HSE predicts that a neutral S vacancy (site 1 of 2) in Ge7S2SeTe4 (space group Cm) (42-atom cell, from the pure elements) (remark: doubtful: it includes the strain energy of another functional's geometry) has a ΔEf of 2.04 eV.

optB88-vdW predicts that Ni2In-type FeNiGe(11-20) (8.0 Å slab) (remark: not the ground state) has an E_vac − EF of 4.71 eV.

r²SCAN gives hexagonal BaGaAl(11-20) (space group P-6m2) (8.9 Å slab) (remark: doubtful) a DOS within ~0.2 eV of EF of 0.510 states/eV per atom.

HSE predicts that orthorhombic Sr3Ca3V4O14 (space group Cmmm) has a computed band gap Eg of 0.00 eV.

HISS predicts that TiMo5Al2 (space group R-3m) has a DOS within ~0.4 eV of EF of 0.849 states/eV per atom.

r²SCAN gives hexagonal La3Pt2NiIn3 (space group P-62m) a mean atomic volume of 23.5 Å3/atom.

AK13 predicts that Ba substituting for K in KV3O8 (space group P21/m) (1 in 4) has a computed maximum gap around the Fermi energy of 1.961 eV and a computed HOMO-LUMO energy gap ΔEHL of 0.292 eV. In experiments on undoped KV3O8 (P21/m), the band gap is 1.91 eV (powder, diffuse reflectance).

vdW-DF3-opt2 predicts that monoclinic In3Ga2As4Sb(010) (space group Cm) (4.2 Å slab) has a computed lowest direct bandgap of 1.531 eV.

r²SCAN predicts that a (10-10) film of Ta2Nb (thickness ≈ 12 Å, indexed as {211} in the underlying cubic cell) has a DOS within ~0.2 eV of EF of 1.395 states/eV per atom.

HSE gives a neutral P vacancy (site 1 of 2) in In3PAsSb (space group P-4m2) (24-atom cell, from the pure elements) (remark: doubtful: it includes the strain energy of another functional's geometry) a ΔEf of 2.11 eV.

r²SCAN+D3(BJ) gives the (100) surface of V3C (space group Pmmn) (10.4 Å film) a γ_surf of 3.37 J/m².

optPBE-vdW gives trigonal Au5CuSn6(10-10) (space group P-31m) (6.4 Å slab) (remark: doubtful: it includes the strain energy of another functional's geometry) a γ_surf of 0.71 J/m².